Simulation summary

Measurements on YCo2Ge2 (I4/mmm) find a = 3.97, c = 10.06 Å (ThCr2Si2-type tetragonal, 300 K, powder x-ray diffraction). PBEsol predicts that YCo2Ge2 [I4/mmm] has a unit cell dimension a of 3.903 Å and a length of lattice vector c of 10.01 Å.

PBEsol gives orthorhombic magnesium zinc tin oxide MgZnSnO<sub>4</sub> [Imma, No. 74] a unit cell dimension a of 6.078 Å, a unit-cell parameter b of 6.104 Å, a length of lattice vector c of 8.599 Å, a ρ<sub>calc</sub> of 5.671 g/cm^3, a mean nearest-neighbour distance of 2.006 Å and a mean nearest-neighbour (NN) distance of magnesium for a coordination number of 6 of 2.084 Å.